First-principles data

AgSbSeTe in P3m1 by MACE-MPA-0 (machine-learned potential) -> formation energy -0.12 eV/atom
BiSbSe3, two-dimensional crystal by PBE -> CBM depth below vacuum 5.01 eV
ordered ZnS0.5Se0.5 in #160, (11-20) surface, 4.0 Å thick film by rev-vdW-DF2 (remark: doubtful: it includes the strain energy of another functional's geometry) -> surface energy γ 0.43 J m⁻²
MoNiP in #189 by PBEsol -> lattice parameter a 5.795 Å, unit-cell parameter c 3.707 Å [measured: a = 5.861, c = 3.704 Å (diffraction)]
ordered LiCl0.6Br0.4 in #166, (11-20) surface, 7.2 Å thick film by PBE -> IP 6.60 eV
CuPt-ordered InAlP2 in R3m, (11-20) surface, 8.1 Å film by r²SCAN (remark: doubtful: it includes the strain energy of another functional's geometry) -> surface energy γ 0.81 J m⁻²
ordered Ta0.5Nb0.5Cr2 in #216, tantalum-site vanadium, 1 out of 4 by PBEsol -> substitutional energy 0.60 eV
ordered Cd0.8Hg0.2S in #8, neutral mercury-on-cadmium antisite defect (Hg_Cd) (site 4 of 4), cell size N_atoms = 30 by PBE -> average outward movement of the atoms coordinating the defect site 0.021 Å, max. displacement of host atoms 0.023 Å
antifluorite Mg2Sn in Fm-3m, (110) surface, 4.8 Å film by PBE+D3(BJ) -> calculated smallest direct gap 0.530 eV [measured: bulk Mg2Sn (Fm-3m): smallest direct gap = 1.2 eV]
Cu2GaAlO4 in #164, neutral vacancy on the gallium sublattice (V_Ga), cell size N_atoms = 32 by PBE -> average outward movement of the atoms coordinating the defect site 0.118 Å, max. displacement of host atoms 0.127 Å
Zn3S2Se in P21, neutral S vacancy (site 2 of 2), 24-atom cell by r²SCAN -> average outward movement of the atoms coordinating the defect site -0.085 Å, max. displacement of host atoms 0.664 Å
rocksalt SnAs in #225 by PBE -> Hill-averaged Poisson ratio 0.275, longitudinal sound velocity v_l (polycrystalline) 4.069 km/s, isotropic aggregate V_S 2.268 km/s, Debye temperature from elastic constants 259.0 K [measured: Debye temperature = 204 K (single crystal, calorimetric, T^3 term of low-temperature specific heat)]
MnS2 in #205, (001) surface, 10.9 Å thick film by WC -> electron work function 4.84 eV
TaSb2 in #12, (001) surface, 14.3 Å thick film by PBEsol -> surface energy γ 1.82 J m⁻²
tetragonal scheelite BiVO4, neutral vacancy on the oxygen sublattice (v_O), cell size N_atoms = 24 by PBEsol (remark: doubtful) -> highest spin moment of any atom 0.824 μ_B
PtCoNi6 in #123 by r2SCAN+rVV10 -> density of states within about 0.4 eV of the Fermi energy 1.087 states/eV per atom, spin polarization around the Fermi energy -70.70 %, highest spin moment of any atom 2.107 μ_B